Simulation summary

formula  symmetry  case  functional  remark  result  experiment
Zr6AlCrO2  Amm2  under 2 GPa pressure  r2SCAN  -  cell volume per atom 16.6 Å^3/atom  -
LaAu2  Cmmm  -  AM05+SOC  -  calculated VBM–CBM gap 0.00 eV  -
Cs3YF6  Fm-3m  -  B1WC  -  calculated direct band gap 7.697 eV  -
Sn2H2Cl4  P21/c  -  HSE06  doubtful  CBM effective mass 1.44 m0  -
C12H4I4O2S4  P-1  +1% biaxial strain in the (100) plane, other dimensions held  LDA  -  calculated VBM–CBM gap 0.00 eV  -
AgAu6In2  C2/m  -  r2SCAN  -  mass per unit volume 15.33 g/cc; mean nearest-neighbour distance 2.906 Å; cell length a 9.453 Å; lattice constant b 4.140 Å; c-axis lattice parameter 8.917 Å; β (conventional cell) 109.4 °  -
IrF4  Fdd2  (100) biaxial strain, ε = -1%  r2SCAN  -  cell volume per atom 12.6 Å^3/atom  -
BaSrLaRuO6  F-43m  -  HSE06  not the ground state  ΔEf -2.41 eV per atom  -
URuSn5  P4/mmm  -  r2SCAN  -  total magnetic moment per atom 0.37 Bohr magnetons per atom  -
Fe5Co4Si3  Imm2  -  LDA  -  density of states N(E) averaged over approximately EF ± 0.4 eV 0.857 states/eV per atom; spin polarisation near the Fermi level -36.07 %; maximum local spin moment 2.564 μ_B  -
alpha-PbO2-type GeO2  Pbcn  -3% biaxial strain in the (010) plane, other dimensions held  r2SCAN  -  ΔE vs. the undeformed cell 35.96 meV per atom; mean in-plane stress (negative in compression) -21.53 GPa  -
La4AsSe7  P-4m2  on the lattice of La4AsTe7  PBEsol  -  density of states N(E) averaged over approximately EF ± 0.4 eV 0.225 states/eV per atom  -
Sn2Pt3S4Se6  P3m1  -  rev-vdW-DF2  -  mass per unit volume 7.270 g/cc; mean nearest-neighbour distance 2.558 Å; cell length a 3.742 Å; c-axis lattice parameter 26.84 Å; mean bond length between the Sn site and its 6 nearest neighbours 2.640 Å  -
borazine (BNH2)  -  under 2 GPa pressure  LDA  -  CBM effective mass 1.28 m0  -
NbMo4Co  F-43m  using the NbFe4Co cell parameters  HSE06  -  calculated VBM–CBM gap 0.00 eV  -
Zn2SnGeS6  R3  -  HSE06+D3(BJ)  -  calculated VBM–CBM gap 1.97 eV  -
Mo4Cr3WMn4Ga4  P-43m  using the Mo4Cr3WMn4Al4 cell parameters  TM  doubtful  total magnetic moment per atom 0.51 Bohr magnetons per atom  -
Co4AsP3Se4  Cm  -  r2SCAN  -  mass per unit volume 6.563 g/cc; mean nearest-neighbour distance 2.285 Å; cell length a 9.280 Å; lattice constant b 6.997 Å; c-axis lattice parameter 7.255 Å; β (conventional cell) 129.4 °  -
MgCd2Hg2Se5  I-4m2  (001) biaxial strain, ε = +0.8%  HSE06  -  cell length a 4.369 Å; c-axis lattice parameter 30.18 Å; mass per unit volume 6.027 g/cc; mean nearest-neighbour distance 2.646 Å; minimum first-shell coordination distance d_min of Cd 2.665 Å; maximum first-shell Cd–neighbour separation r_max 2.668 Å  -
CTe2  Cmce  -  HSE06+BSE  -  median optical transition energy 2.813 eV  -
K2PdS2  Immm  -  RS-DDH  -  calculated VBM–CBM gap 2.53 eV  -
TiW2Mo4Al  R-3m  R-3m ordering, 50% unlike pairs  PBEsol  -  density of states N(E) averaged over approximately EF ± 0.4 eV 0.878 states/eV per atom; relative energy taking the R-3m atomic ordering with 100% unlike-species pairs as zero 31.20 meV per atom  -
In2Ga5N7  R3m  -  r2SCAN  -  CBM effective mass 0.11 m0  -
C24H20O4  P2_1/c  -  rVV10  -  cell volume per atom 9.1 Å^3/atom  volume 9.59 Å³/atom (270 K, diffraction)
Mn2Fe3Pd2Ni3  P4/mmm  -  PET-OMat-S (machine-learned potential)  -  elastic stiffness constant C44 94.48 GPa; polycrystalline Poisson's ratio ν (Hill average) 0.324; speed of sound (longitudinal, polycrystalline) 5.408 km/s; transverse sound velocity vt of the polycrystalline aggregate 2.761 km/s; Debye temperature (elastic) 394.8 K  -
Ti12CO3N2  Cmm2  -  r2SCAN  -  cell volume per atom 12.4 Å^3/atom  -
SrZrTeO6  P312  under 3 GPa pressure  PBEsol  -  strong optical absorption onset E_onset at 10 μm⁻¹ 3.950 eV; R(589 nm) 12.33 %; refractive index n (λ = 589 nm) 2.082; k (589 nm) 0.000; refractive index n (λ = 193 nm) 2.205; k (193 nm) 0.645  -
SmCo3B2  P6/mmm  -  PET-OMat-S (machine-learned potential)  -  cell volume per atom 11.1 Å^3/atom  volume 11.29 Å³/atom (diffraction)
Sc3MoHf3N8  R-3m  -  PBEsol  -  calculated VBM–CBM gap 0.00 eV  -
CuSn2Te3  Immm  -  PET-OMat-S (machine-learned potential)  -  wavenumber of the lowest-lying optical phonon at the Brillouin zone centre (negative if imaginary) -78.17 cm^-1  -
MgY2Ni4Si3  P-4m2  -  PET-OMat-S (machine-learned potential)  -  cell volume per atom 15.6 Å^3/atom  -
Al4NP2As  Pmm2  -  r2SCAN0  -  cell volume per atom 17.7 Å^3/atom  -